First-principles data

We ran HSE06 on CaPbF6 (space group R-3) and found that its computed E_g^dir is 5.971 eV.

When trigonal AlGa₃Sb₄ (space group P3m1) is calculated with AK13, the computed E_g^dir is 0.740 eV.

When tetragonal HfS (space group I4₁md) is calculated with HSE06 (remark: doubtful), the computed E_g^dir is 0.465 eV.

When trigonal Zn₂HgCd₃Te₆ (space group P3m1) is calculated with HISS+SOC, the computed E_g^dir is 1.107 eV, the directional harmonic mean hole mass ⟨1/m_h*⟩⁻¹ is 0.186 m0, the isotropic shear modulus μ (Hill approximation) is 18.71 GPa, the Young's modulus (Voigt–Reuss–Hill average) is 49.35 GPa, the elastic tensor component C11 is 73.29 GPa and the elastic tensor component C12 is 32.01 GPa.

We ran HISS on orthorhombic Be₃HgS₂Se₂ (space group Pmm2) and found that its computed E_g^dir is 2.821 eV.

We ran PBEsol on rhombohedral ZnSrO₂ (space group R3̄m) (+2% biaxial strain in the (10-10) plane) and found that its computed E_g^dir is 2.899 eV. Experimentally, ZnSrO2 (Pnma) has a band gap of 3.95 eV (nanostructure, optical absorption edge).

When trigonal GaIn₂ScN₄ (space group P3m1) is calculated with TPSSh, the computed E_g^dir is 1.482 eV.

We ran MN15 on tetragonal ZrOSe (space group P4/nmm) (on the lattice of ZrOS) and found that its computed E_g^dir is 2.575 eV.